First-principles data

compound & space group & functional & remark & heat of formation [eV atom⁻¹] & experimental value \\
\hline
trigonal Zr2Pd4ZnAl & P-3m1 & PET-OMat-S (machine-learned potential) & - & -0.75 & - \\
Zr3TiZn2N2 & Pm & PET-OMat-S (machine-learned potential) & - & -1.02 & - \\
CuTiGe & I4/mmm & r2SCAN meta-GGA & - & -0.49 & - \\
Hf2ZrN & Cmmm & HSE06 hybrid DFT & - & -0.99 & - \\
trigonal In3As2S & P-3m1 & DFT-LDA & - & -0.26 & - \\
trigonal Be3Hg3S4Se2 & P3m1 & r2SCAN meta-GGA & - & -0.52 & - \\
Rb2AuInBr4 & P2/m & DFT (PBEsol) & - & -1.05 & - \\
trigonal Mg2HgP2 & P3m1 & r2SCAN meta-GGA & - & -0.41 & - \\
trigonal SrMgAg2In2 & P-3m1 & optB86b-vdW & - & -0.28 & - \\
tetragonal TaAlC2 & P4/mmm & RPA@r2SCAN & doubtful: it includes the strain energy of another functional's geometry & -0.21 & - \\
orthorhombic ordered Sn0.25Si0.25Ge0.5 & Pmn2_1 & HSE06 hybrid DFT & - & 0.08 & - \\
monoclinic HfAg2In & P2/m & HSE06 hybrid DFT & - & -0.01 & - \\
tetragonal Zr5Pt3 & P-4m2 & r2SCAN-L & - & -0.72 & - \\
Ag2CdSiTe4 & I-42m & MACE-MPA-0 (machine-learned potential) & - & -0.21 & - \\
cubic ordered CsSr0.5Ca0.5Cl3 & Fm-3m & PET-MAD-S 1.6 (machine-learned potential) & - & -2.64 & - \\
orthorhombic Mg2ZnSSe2 & Cmc2_1 & r2SCAN meta-GGA & - & -1.31 & - \\
tetragonal Sc2TiN3 & I4/mmm & DFT (PBEsol) & - & -2.02 & - \\
rhombohedral Mg3Hg4S5Se2 & R3m & DFT (PBEsol) & - & -0.67 & - \\
RhCuAl2 & Fm-3m & SCAN & - & -0.80 & - \\
hexagonal ScAlGe & P-62m & r2SCAN meta-GGA & - & -0.58 & - \\
trigonal SrMn2Bi2 & P-3m1 & SevenNet-0 (machine-learned potential) & not the ground state & -0.05 & - \\
Ni2SiO4 spinel & - & AM05 & doubtful: it includes the strain energy of another functional's geometry & -1.55 & formation enthalpy -1390 kJ/mol (powder, 298.15 K) \\
Ta3MoAsP3 & Amm2 & r2SCAN-L & doubtful: it includes the strain energy of another functional's geometry & -0.75 & - \\
rhombohedral Cd2Cu5O7 & R3m & MACE-MPA-0 (machine-learned potential) & - & -0.68 & - \\